We ran r²SCAN on Al$_{2}$Ga$_{3}$P$_{3}$Sb$_{2}$(11$\bar{2}$0) in No. 160 (4.0 Å thick) and found that its computed min. direct gap is 2.158 eV.
We ran LDA on CuMgP(001) in No. 129 (6.1 Å thick) (remark: doubtful: the gap is so narrow that the bands may be crossed or inverted) and found that its computed min. direct gap is 0.075 eV.
We ran HSE06+D3 on a two-dimensional crystal of RhSbSe$_{4}$ in No. 12 (3 layers thick) and found that its computed min. direct gap is 1.538 eV.
We ran GLLB-SC on Ge$_{2}$Si(101) in No. 141 (H-terminated 7.7 Å slab) and found that its computed min. direct gap is 2.038 eV.
We ran HSE06 on InS$_{2}$Sc(11$\bar{2}$0) in No. 194 (3.7 Å thick) and found that its computed min. direct gap is 3.101 eV.
We ran HSE06 on Al$_{2}$CaTe$_{4}$(100) in No. 125 (12.0 Å thick) and found that its computed min. direct gap is 2.478 eV.
When P2SrZn2 (P-3m1) is measured, the smallest direct gap is 1.89 eV (powder, diffuse reflectance). When P$_{2}$SrZn$_{2}$ in No. 164 is calculated with r²SCAN, the computed min. direct gap is 1.278 eV.
We ran HSE06 on BiCl$_{6}$Li$_{2}$Rb(11$\bar{2}$0) in No. 148 (6.6 Å thick) (remark: doubtful: the cells may differ in a second way, such as a distortion that only some of them made, so their differences needn't come from the stated change) and found that its computed min. direct gap is 4.728 eV.
When CaO$_{4}$Sr(010) in No. 12 (7.1 Å thick) is calculated with PBEsol, the computed min. direct gap is 1.829 eV.
We ran HSE06 on InScSe$_{3}$Zn(010) in No. 11 (5.8 Å thick) and found that its computed min. direct gap is 2.010 eV.
We ran HISS on AgCl$_{3}$Mg(11$\bar{2}$0) in No. 148 (9.7 Å thick) and found that its computed min. direct gap is 5.067 eV.
We ran r2SCAN+D3(BJ)-ATM on Br$_{2}$Li$_{4}$O(100) in No. 139 (7.8 Å thick) and found that its computed min. direct gap is 4.671 eV.
When a two-dimensional crystal of GeO$_{3}$Sn in No. 148 (2 layers thick) is calculated with r2SCAN+rVV10, the computed min. direct gap is 3.349 eV.
We ran HISS on the (010) surface of Sr2LuNbO6 in P21/c (11.6 Å film) and found that its computed min. direct gap is 5.247 eV.
Experimentally, Ga0.2In0.8N (alloy, P63mc) has a band gap of 0.98 eV (film, 10 K, photoluminescence). When GaIn$_{4}$N$_{5}$(100) in No. 44 (6.9 Å thick) is calculated with SOGGA, the computed min. direct gap is 0.801 eV.
We ran HSE06 on Ag$_{2}$As$_{2}$CaSr(11$\bar{2}$0) in No. 164 (8.9 Å thick) and found that its computed min. direct gap is 0.638 eV.
We ran PBEsol on Cs$_{2}$Hg$_{2}$SnTe$_{4}$(010) in No. 12 (9.4 Å thick) and found that its computed min. direct gap is 0.676 eV.
We ran HSE06 on InN$_{4}$Sc$_{3}$(010) in No. 59 (11.3 Å thick) and found that its computed min. direct gap is 1.983 eV.
When WMoS3Se in C2/m is calculated with HSE06+D3(BJ), the computed min. direct gap is 1.958 eV and the hole effective mass (harmonic mean over directions) is 0.722 m_0.
When Au$_{2}$CsP(010) in No. 63 (7.2 Å thick) is calculated with HSE06, the computed min. direct gap is 1.693 eV.
In the lab, bulk SSn (alpha-SSn, orthorhombic Pnma) shows a smallest direct gap of 1.3 eV (single crystal, 300 K, spectroscopic ellipsometry). When a two-dimensional crystal of SSn in No. 36 (3 layers thick) is calculated with r²SCAN, the computed min. direct gap is 1.631 eV.
We ran N12-SX on the (010) surface of Ga2AlP2Sb in Cm (8.0 Å film) and found that its computed min. direct gap is 1.899 eV.
When the (100) surface of RuAsSe in P21/c (11.2 Å film) is calculated with r²SCAN, the computed min. direct gap is 0.504 eV.
We ran HSE06 on the (11-20) surface of CaZnPH in R-3m (4.0 Å film) and found that its computed min. direct gap is 2.895 eV.